Relaxed structures from a DFT study of interstitial Au in AlN (P63mc)

They can include metastable forms, forms that only their symmetry keeps from distorting, and reference structures, such as a clean host or a free molecule. Many lattices were held, and may come from another functional.

A supercell with the defect (36 Al, 1 Au and 36 N atoms, charge +1), relaxed in r2SCAN:
73
Lattice="9.3154 0 0 4.6577 8.0673 0 0 0 9.952" pbc="T T T"
Al 6.22 1.794 0.041
Al 4.653 4.481 0.04
Al 7.765 4.473 0.035
Al 10.873 4.503 0.031
Al 9.339 7.157 0.02
Al 12.407 7.158 0.032
Al 1.703 0.776 1.327
N 3.201 1.813 1.679
N 9.287 1.813 1.717
N 6.226 7.047 1.672
N 6.214 1.793 1.93
N 4.643 4.48 1.929
N 7.753 4.476 1.925
N 10.864 4.477 1.924
N 9.312 7.167 1.916
N 12.426 7.173 1.926
Al 4.644 0.902 2.475
Al 7.758 0.897 2.493
Al 3.097 3.547 2.475
Al 6.199 3.589 2.505
Al 9.303 3.609 2.487
Al 4.685 6.292 2.474
Al 7.745 6.283 2.473
Al 10.872 6.275 2.506
Au 1.104 1.322 3.401
N 4.615 0.92 4.389
N 7.729 0.926 4.432
N 3.09 3.565 4.401
N 6.189 3.6 4.393
N 9.268 3.603 4.44
N 4.672 6.309 4.394
N 7.722 6.307 4.385
N 10.859 6.282 4.392
Al 6.167 1.811 4.973
Al 4.639 4.496 4.955
Al 7.721 4.512 4.975
Al 10.849 4.489 4.98
Al 9.298 7.181 4.959
Al 12.406 7.183 4.976
Al 6.202 7.097 5.147
N 1.58 0.885 5.25
Al 3.179 1.839 5.166
Al 9.121 1.884 5.288
N 4.651 4.483 6.846
N 6.208 1.803 6.865
N 7.748 4.475 6.865
N 10.856 4.489 6.875
N 9.315 7.169 6.854
N 12.405 7.175 6.872
N 3.189 1.844 7.076
N 9.23 1.837 7.136
N 6.204 7.074 7.064
Al 1.565 0.891 7.297
Al 4.719 0.871 7.479
Al 7.687 0.867 7.523
Al 6.197 3.592 7.467
Al 3.11 3.657 7.481
Al 9.301 3.665 7.516
Al 4.599 6.237 7.474
Al 7.813 6.238 7.472
Al 10.863 6.278 7.469
N 4.744 0.856 9.343
N 3.107 3.664 9.348
N 4.588 6.231 9.341
N 7.845 6.224 9.336
N 1.593 0.869 9.409
N 7.726 0.868 9.388
N 6.209 3.588 9.379
N 9.325 3.642 9.381
N 10.875 6.276 9.371
Al 9.254 1.834 9.728
Al 3.255 1.873 9.702
Al 6.213 6.985 9.693

A supercell with the defect (96 Al, 1 Au and 96 N atoms, charge +1), relaxed in r2SCAN:
193
Lattice="12.4205 0 0 6.2102 10.7565 0 0 0 14.928" pbc="T T T"
Al 6.243 1.787 0.003
Al 9.31 1.791 0.005
Al 4.669 4.498 0.006
Al 7.763 4.479 0.013
Al 10.864 4.49 0
Al 6.197 7.144 0.006
Al 9.336 7.14 0.001
Al 12.428 7.168 0.012
Al 15.526 7.171 0.012
Al 13.98 9.855 0.013
Al 1.71 0.761 1.341
N 3.21 1.811 1.684
N 12.372 1.83 1.71
N 7.786 9.726 1.678
N 6.218 1.789 1.901
N 9.317 1.794 1.908
N 4.646 4.477 1.905
N 7.755 4.482 1.909
N 10.857 4.489 1.903
N 13.971 4.474 1.894
N 6.203 7.171 1.904
N 9.319 7.161 1.898
N 12.422 7.168 1.911
N 15.526 7.172 1.909
N 10.863 9.859 1.882
N 13.977 9.859 1.911
N 17.093 9.869 1.897
Al 4.661 0.895 2.476
Al 7.762 0.895 2.498
Al 10.852 0.894 2.498
Al 3.1 3.554 2.478
Al 6.203 3.584 2.495
Al 9.305 3.59 2.503
Al 12.402 3.631 2.49
Al 4.653 6.273 2.498
Al 7.759 6.277 2.494
Al 10.865 6.282 2.499
Al 13.977 6.274 2.498
Al 6.232 8.974 2.476
Al 9.315 8.955 2.473
Al 12.419 8.965 2.494
Al 15.533 8.965 2.498
Au 1.107 1.382 3.38
N 4.63 0.912 4.386
N 7.742 0.899 4.393
N 10.827 0.919 4.433
N 3.094 3.565 4.4
N 6.196 3.589 4.395
N 9.296 3.596 4.403
N 12.37 3.607 4.445
N 4.651 6.281 4.393
N 7.753 6.287 4.394
N 10.853 6.293 4.394
N 13.967 6.268 4.398
N 6.226 8.992 4.39
N 9.287 8.984 4.382
N 12.405 8.973 4.394
N 15.529 8.971 4.397
Al 6.198 1.796 4.985
Al 9.266 1.805 5.004
Al 4.648 4.491 4.986
Al 7.743 4.493 4.986
Al 10.826 4.518 5.009
Al 13.96 4.479 5.013
Al 6.2 7.182 4.982
Al 9.304 7.184 4.984
Al 12.413 7.176 4.982
Al 15.518 7.175 4.983
Al 10.848 9.872 4.99
Al 13.965 9.862 4.982
Al 17.076 9.87 5.006
Al 7.763 9.791 5.141
N 1.579 0.885 5.206
Al 3.182 1.83 5.167
Al 12.232 1.871 5.286
N 6.211 1.793 6.884
N 9.296 1.798 6.901
N 4.652 4.495 6.885
N 7.753 4.488 6.88
N 10.851 4.497 6.904
N 13.965 4.479 6.914
N 6.197 7.174 6.882
N 9.314 7.173 6.883
N 12.415 7.173 6.878
N 15.518 7.174 6.878
N 10.857 9.867 6.896
N 13.968 9.863 6.878
N 17.076 9.868 6.91
N 3.186 1.846 7.043
N 7.757 9.775 7.026
N 12.324 1.844 7.105
Al 1.557 0.9 7.397
Al 4.691 0.895 7.536
Al 7.752 0.896 7.476
Al 3.116 3.624 7.539
Al 6.203 3.59 7.468
Al 9.3 3.594 7.484
Al 4.651 6.281 7.468
Al 7.755 6.28 7.466
Al 10.862 6.287 7.477
Al 13.968 6.286 7.474
Al 6.187 8.942 7.533
Al 9.33 8.943 7.529
Al 12.42 8.964 7.466
Al 15.514 8.962 7.472
Al 10.806 0.885 7.568
Al 12.398 3.641 7.563
N 1.555 0.896 9.376
N 4.679 0.889 9.421
N 7.762 0.894 9.371
N 10.843 0.887 9.443
N 3.106 3.609 9.425
N 6.211 3.589 9.365
N 9.309 3.588 9.378
N 12.416 3.612 9.44
N 4.653 6.278 9.364
N 7.761 6.273 9.363
N 10.87 6.278 9.371
N 13.972 6.286 9.368
N 6.192 8.954 9.421
N 9.331 8.952 9.416
N 12.429 8.96 9.361
N 15.516 8.96 9.367
Al 3.105 1.792 9.941
Al 12.425 1.79 9.947
Al 7.763 9.862 9.941
Al 6.226 1.803 9.963
Al 9.295 1.802 9.978
Al 4.672 4.494 9.962
Al 7.758 4.484 9.96
Al 10.849 4.495 9.974
Al 13.973 4.509 9.975
Al 6.207 7.153 9.959
Al 9.314 7.153 9.959
Al 12.42 7.173 9.958
Al 15.524 7.172 9.959
Al 10.889 9.847 9.961
Al 17.055 9.846 9.975
Al 13.971 9.859 9.959
N 6.235 1.804 11.85
N 4.678 4.489 11.85
N 6.212 7.145 11.847
N 9.316 7.141 11.846
N 10.893 9.844 11.842
N 3.116 1.792 11.88
N 9.305 1.801 11.865
N 12.43 1.787 11.888
N 7.763 4.48 11.859
N 10.853 4.485 11.862
N 13.974 4.503 11.856
N 12.422 7.168 11.857
N 15.528 7.169 11.859
N 7.767 9.845 11.88
N 17.06 9.848 11.857
N 13.976 9.859 11.858
Al 1.568 0.884 12.403
Al 4.701 0.879 12.382
Al 10.846 0.884 12.403
Al 3.114 3.62 12.388
Al 6.218 3.588 12.447
Al 12.42 3.612 12.399
Al 4.658 6.272 12.446
Al 7.764 6.265 12.445
Al 10.873 6.271 12.446
Al 6.181 8.934 12.384
Al 9.353 8.931 12.379
Al 12.436 8.955 12.448
Al 7.768 0.893 12.45
Al 9.31 3.588 12.452
Al 13.975 6.286 12.452
Al 15.518 8.956 12.453
N 4.734 0.866 14.268
N 7.778 0.888 14.347
N 10.843 0.88 14.3
N 3.118 3.647 14.277
N 6.212 3.582 14.349
N 12.422 3.624 14.293
N 4.653 6.273 14.344
N 7.765 6.273 14.347
N 10.883 6.267 14.343
N 13.977 6.282 14.349
N 6.157 8.911 14.271
N 9.382 8.906 14.264
N 12.44 8.953 14.345
N 1.59 0.864 14.392
N 9.318 3.584 14.352
N 15.524 8.959 14.35
Al 12.337 1.849 14.748
Al 3.283 1.884 14.722
Al 7.769 9.634 14.711
Al 13.978 4.494 14.915
Al 10.891 9.845 14.904
Al 17.073 9.851 14.917

A supercell with the defect (36 Al, 1 Au and 36 N atoms, charge +1), relaxed in HSE06 with r2SCAN's correction to the forces for the k-mesh:
73
Lattice="9.3133 0 0 4.6567 8.0656 0 0 0 9.9491" pbc="T T T"
Al 6.218 1.795 0.041
Al 4.652 4.481 0.041
Al 7.763 4.472 0.036
Al 10.87 4.502 0.032
Al 9.337 7.156 0.02
Al 12.404 7.156 0.033
Al 1.711 0.781 1.321
N 3.201 1.815 1.679
N 9.29 1.808 1.722
N 6.226 7.05 1.673
N 6.212 1.794 1.929
N 4.642 4.481 1.93
N 7.752 4.475 1.925
N 10.862 4.475 1.925
N 9.311 7.166 1.916
N 12.422 7.172 1.926
Al 4.642 0.903 2.474
Al 7.755 0.897 2.49
Al 3.097 3.546 2.475
Al 6.197 3.589 2.505
Al 9.302 3.605 2.485
Al 4.684 6.293 2.474
Al 7.744 6.282 2.472
Al 10.87 6.273 2.506
Au 1.082 1.286 3.399
N 4.613 0.92 4.387
N 7.729 0.929 4.431
N 3.088 3.563 4.399
N 6.188 3.6 4.392
N 9.267 3.6 4.437
N 4.672 6.308 4.393
N 7.721 6.307 4.385
N 10.858 6.281 4.391
Al 6.166 1.811 4.97
Al 4.638 4.495 4.952
Al 7.72 4.511 4.972
Al 10.846 4.487 4.977
Al 9.296 7.18 4.957
Al 12.404 7.183 4.974
Al 6.202 7.097 5.148
N 1.577 0.888 5.244
Al 3.176 1.838 5.163
Al 9.118 1.891 5.293
N 4.65 4.482 6.843
N 6.207 1.803 6.863
N 7.747 4.474 6.862
N 10.853 4.487 6.872
N 9.314 7.167 6.851
N 12.402 7.173 6.87
N 3.187 1.843 7.073
N 9.228 1.837 7.138
N 6.203 7.072 7.064
Al 1.565 0.891 7.292
Al 4.718 0.87 7.475
Al 7.684 0.867 7.522
Al 6.196 3.592 7.464
Al 3.109 3.656 7.477
Al 9.299 3.665 7.516
Al 4.598 6.235 7.471
Al 7.812 6.236 7.469
Al 10.86 6.277 7.466
N 4.744 0.857 9.34
N 3.107 3.665 9.345
N 4.588 6.231 9.339
N 7.843 6.223 9.334
N 1.595 0.87 9.406
N 7.724 0.868 9.387
N 6.207 3.588 9.377
N 9.323 3.64 9.381
N 10.873 6.274 9.368
Al 9.252 1.833 9.729
Al 3.258 1.875 9.697
Al 6.212 6.984 9.689

A supercell with the defect (36 Al, 1 Au and 36 N atoms, charge +1), relaxed in PBEsol with r2SCAN's correction to the forces for the k-mesh:
73
Lattice="9.3391 0 0 4.6695 8.0879 0 0 0 9.9644" pbc="T T T"
Al 6.236 1.8 0.045
Al 4.664 4.492 0.044
Al 7.784 4.484 0.037
Al 10.9 4.516 0.033
Al 9.362 7.175 0.022
Al 12.439 7.175 0.036
Al 1.712 0.767 1.33
N 3.21 1.816 1.677
N 9.322 1.813 1.722
N 6.24 7.054 1.667
N 6.232 1.796 1.937
N 4.651 4.489 1.937
N 7.772 4.485 1.93
N 10.892 4.49 1.93
N 9.335 7.184 1.922
N 12.457 7.191 1.932
Al 4.655 0.905 2.478
Al 7.787 0.9 2.497
Al 3.101 3.55 2.48
Al 6.213 3.597 2.508
Al 9.327 3.616 2.489
Al 4.697 6.309 2.477
Al 7.763 6.298 2.475
Al 10.9 6.291 2.509
Au 1.119 1.353 3.408
N 4.625 0.923 4.394
N 7.75 0.929 4.436
N 3.097 3.575 4.408
N 6.204 3.61 4.399
N 9.29 3.61 4.447
N 4.684 6.327 4.399
N 7.74 6.326 4.39
N 10.886 6.298 4.399
Al 6.183 1.816 4.975
Al 4.651 4.509 4.957
Al 7.738 4.525 4.978
Al 10.875 4.5 4.983
Al 9.321 7.2 4.961
Al 12.437 7.202 4.979
Al 3.187 1.845 5.174
Al 6.215 7.119 5.15
N 1.577 0.893 5.255
Al 9.137 1.889 5.304
N 6.226 1.808 6.872
N 4.664 4.493 6.851
N 7.766 4.485 6.871
N 10.882 4.501 6.882
N 9.34 7.186 6.859
N 12.435 7.194 6.878
N 3.196 1.847 7.092
N 6.219 7.094 7.077
N 9.254 1.841 7.16
Al 1.569 0.894 7.319
Al 4.734 0.871 7.486
Al 7.703 0.867 7.536
Al 6.212 3.602 7.476
Al 3.117 3.67 7.488
Al 9.324 3.679 7.526
Al 4.607 6.252 7.479
Al 7.836 6.253 7.476
Al 10.89 6.294 7.478
N 7.869 6.238 9.346
N 1.6 0.868 9.414
N 4.76 0.856 9.355
N 7.746 0.87 9.407
N 6.224 3.598 9.392
N 3.113 3.677 9.361
N 9.35 3.654 9.397
N 4.595 6.245 9.351
N 10.903 6.293 9.383
Al 9.282 1.838 9.735
Al 3.264 1.877 9.703
Al 6.228 6.998 9.69
